Calculations on ordered Cd0.25Zn0.75O (R3m, rhombohedral) with r2SCAN (remark: without LO-TO splitting) yield an ω_max(Γ) of 586 1/cm.

With r2SCAN, we obtain for HgCd4STe4 (R3m) (remark: without LO-TO splitting) an ω_max(Γ) of 265 1/cm.

With r2SCAN, we obtain for MnFeGa2 (Fm-3m, cubic) (remark: without LO-TO splitting) an ω_max(Γ) of 227 1/cm.

Calculations on GaSF (R3m, rhombohedral) with BEEF-vdW (remark: without LO-TO splitting) yield an ω_max(Γ) of 610 1/cm.

With r2SCAN+D3(BJ), we obtain for ordered Hf0.5Zr0.5Se1.5Te0.5 (P3m1, trigonal) (remark: without LO-TO splitting) an ω_max(Γ) of 253 1/cm.

Calculations on Sc2RuPt (P4/mmm, tetragonal) with vdW-DF-cx (remark: without LO-TO splitting) yield an ω_max(Γ) of 338 1/cm.

With optPBE-vdW, we obtain for MgHfIrZn (F-43m, cubic) (in the unit cell of MgTiIrZn) (remark: without LO-TO splitting) an ω_max(Γ) of 310 1/cm.

Calculations on Mo4W5 (P-3m1) with HSE06 (remark: without LO-TO splitting) yield an ω_max(Γ) of 262 1/cm.

With PBEsol, we obtain for Ba2AlGeP (P2_1/m, monoclinic) (remark: without LO-TO splitting) an ω_max(Γ) of 336 1/cm.

With HSE06, we obtain for monoclinic yttrium oxide (+0.75% uniaxial strain parallel to [100]) (remark: without LO-TO splitting) an ω_max(Γ) of 614 1/cm. When unstrained Y2O3 (Ia-3) is measured, the highest zone-centre phonon is 592 cm⁻¹ (powder, Raman).

With HSE06+D3(BJ), we obtain for ordered CuSn0.5Ge0.5O3 (Pmm2, orthorhombic) (remark: not the ground state; without LO-TO splitting) an ω_max(Γ) of 829 1/cm.

With HSE06, we obtain for MoMnFeAl (P4mm, tetragonal) (+3.6% (100) biaxial strain) (remark: without LO-TO splitting) an ω_max(Γ) of 345 1/cm.

With r2SCAN, we obtain for Bi4O7 (P-1) (remark: without LO-TO splitting) an ω_max(Γ) of 650 1/cm.

With SG4, we obtain for MgAg2SiTe4 (I-42m, tetragonal) (-3% (100) biaxial strain) (remark: without LO-TO splitting) an ω_max(Γ) of 353 1/cm.

With PET-MAD-S 1.6 (machine-learned potential), we obtain for ordered Au2AgZn0.5Cd0.5 (I4/mmm, tetragonal) (+2% uniaxial strain parallel to [110]) (remark: without LO-TO splitting) an ω_max(Γ) of 157 1/cm.

Calculations on Pb2GeSn (Pmm2) with MACE-MPA-0 (machine-learned potential) (remark: without LO-TO splitting) yield an ω_max(Γ) of 180 1/cm.